Calculations on GdISi in P-3m1, #164 with r²SCAN+rVV10 yield a sliding energy barrier of 1.16 meV Å⁻² and an energy barrier for interlayer sliding at the more resistant gap if two exist of 1.16 meV Å⁻². Calculations on Cu2GaAlSe4 in I-4 with r²SCAN+rVV10 yield a density of 5.22 g cm⁻³, a formation energy with respect to competing phases of 1 meV atom⁻¹ and a cohesive energy (E_coh) of 3.88 eV/atom. With r²SCAN, we obtain for RuSi2 in Cmce a r2SCAN high-frequency relative permittivity of 17.76. Measurements on P2SrZn2 (P-3m1) find a band gap of 1.7 eV (powder, diffuse reflectance). Calculations on P2SrZn2 in P-3m1, #164 with HSE06 yield a theoretical bandgap energy of 1.51 eV. With r²SCAN, we obtain for the (102) surface of Ho2NiIn in P4/mmm (no spin) a work function Φ of 3.41 eV. Calculations on Mn2Pd3 in I4/mmm with r²SCAN yield a density of 9.65 g cm⁻³, a formation energy with respect to competing phases of 18 meV atom⁻¹, a cohesive energy (E_coh) of 4.23 eV/atom and an electronic density of states at the Fermi level N(EF) of 0.28 per eV per atom. With r²SCAN, we obtain for a (131)-oriented surface of BiGeLa in Cmcm, #63 a surface energy γ of 0.71 J/m^2. Calculations on FeIr3 in I4/mmm, #139 with r²SCAN yield a saturation magnetisation μ_0M_s of 0.93 T, an absolute DOS spin polarization at EF of 55 % and an energy change from FM to the most stable non-FM ordering of 62 meV per magnetic atom. Calculations on orthorhombic LaO3Y in Pnma, #62 with r²SCAN yield a net spin moment of 0.00 μB/atom. With r²SCAN+rVV10, we obtain for N3TaZn2 in Cmc21, #36 a modulus of rigidity of 59 GPa and an elastic modulus of 159 GPa. Calculations on NaRh2Sn in P63/mmc, #194 (no spin) with r²SCAN yield a density of 6.17 g cm⁻³, a cohesive energy (E_coh) of 3.81 eV/atom and an electronic density of states at the Fermi level N(EF) of 0.961 per eV per atom. With r²SCAN, we obtain for LiNbWO6 in P-421m a formation energy per atom of -2.58 eV/atom. With r²SCAN, we obtain for MoW6 in R-3, #148 a volume per atom of 15.8 Å³/atom. With r²SCAN, we obtain for Ag3AlMg4 in Im-3m, #229 a volume per atom of 18.2 Å³/atom. With r²SCAN, we obtain for a (10-10)-oriented surface of AsC2Ti3 in P63/mmc, #194 a work function Φ of 4.44 eV. Calculations on Al7Gd8MnO24 in P-1, #2 with r²SCAN yield a formation energy per atom of -3.49 eV/atom. With HSEsol, we obtain for In31S16ScTe32 in Cm, #8 a volume per atom of 32.3 Å³/atom. Calculations on 3R-NbS2 with optB86b-vdW yield a volume per atom of 19.3 Å³/atom. Calculations on Pb4S3Se in R-3m, #166 with r²SCAN+rVV10 yield a density of 7.73 g cm⁻³, a formation energy with respect to competing phases of 4 meV atom⁻¹ and a cohesive energy (E_coh) of 3.69 eV/atom. Calculations on Al2Ba3In3 in Cmcm, #63 with r²SCAN yield a modulus of rigidity of 20 GPa and an elastic modulus of 50 GPa. Calculations on a (100)-oriented surface of Hf2SbSc in I-4, #82 with r²SCAN yield a surface energy γ of 1.48 J/m^2. Calculations on B10Ca5Rh14 in Fmmm, #69 with r²SCAN, from the elastic constants yield a compressional wave speed in the polycrystal of 6.57 km/s, a transverse elastic wave velocity vt of the polycrystalline material of 3.65 km/s and a Debye temperature θD calculated from elastic constants of 511 K. Calculations on MnPd15Se32 in P-1 with r²SCAN yield a modulus of rigidity of 30 GPa and an elastic modulus of 74 GPa. With r²SCAN, we obtain for the (11-21) surface of C14 FeBe2 in P63/mmc a surface energy γ of 3.05 J/m^2.